First-principles data

Crystal	Symmetry	Case	measured	Functional	Remark	Result
Ga3Al2Sb5	R3m	at 3 GPa	-	DFT-PBE	-	volume 28.5 Å³ per atom
ReTe₂	-	2D sheet	-	PET-OMat-S (machine-learned potential)	without LO-TO splitting	top optical phonon 222 cm⁻¹
MnFePtNi	Pmmm	+0.8% biaxial strain in the (010) plane	-	DFT-PBE	-	density of states within about 0.2 eV of the Fermi level 1.072 states/eV per atom; mean Fermi velocity 2.936 10⁵ m/s; spin polarisation near the Fermi level -42.36 %; largest spin moment on one atom 3.231 μB; energy relative to the unstrained cell 0.890 meV/atom; mean in-plane stress, positive in tension 1.380 GPa
PAsO₄	Pnma	-	-	r2SCAN+D3(BJ)	-	mean electron mass 1.18 electron masses
BaSrZr₂O₆	P4/mmm	at 4.5 gigapascals	-	DFT-r2SCAN	-	mean electron mass 0.50 electron masses
ZrTi3Si3Ge	Pm	+2.4% biaxial strain in the (001) plane	-	r2SCAN+rVV10	-	density of states within about 0.2 eV of the Fermi level 0.284 states/eV per atom
baddeleyite (ZrO₂)	-	-	volume 11.73 Å³/atom (298 K, diffraction)	PET-OMat-S (machine-learned potential)	-	volume 12.0 Å³ per atom
InGaO3	Cm	+1.5% uniaxial strain along [010]	-	DFT-PBEsol	-	hole mass (harmonic mean over directions) 1.931 m_e; energy relative to the unstrained cell 1.632 meV/atom; uniaxial stress, positive in tension 3.090 GPa
Mo₃ReS₅Se₃	Pm	-	-	DFT-PBE	doubtful: it includes the strain energy of another functional's geometry	energy of formation -0.67 eV per atom
ordered Cd₀.₅Zn₀.₅S	P6̄m2	-	-	rVV10	-	theoretical smallest direct gap 0.562 eV
L12 TaRh₃	-	-	-	DFT-PBE	-	elastic constant C44 188.7 GPa; Poisson's ratio (Hill average) 0.257; longitudinal speed of sound in a polycrystal 5.823 km/s; transverse speed of sound in a polycrystal 3.330 km/s; elastic Debye temperature 449.3 K
LaLuO₃	R3̄c	-	-	DFT-PBEsol	-	hole mass (harmonic mean over directions) 0.907 m_e
CuO	P4/nmm	-	-	r2SCAN+rVV10	-	density of states within about 0.4 eV of the Fermi level 0.460 states/eV per atom
InGaSe₃	P6₃/mmc	-	-	DFT-r2SCAN	-	shear modulus (Hill average) 21.25 GPa; Young's modulus (Hill average) 57.44 GPa; elastic constant C11 89.30 GPa; elastic constant C12 68.66 GPa; elastic constant C13 36.97 GPa; elastic constant C33 116.3 GPa
ordered Sn₀.₇₅Ge₀.₂₅O₂	P2/m	-	-	DFT-PBE	-	volume 11.9 Å³ per atom
CrVF₆Cl₂	Fm3̄m	-	-	LAK	-	net moment 0.30 μB per atom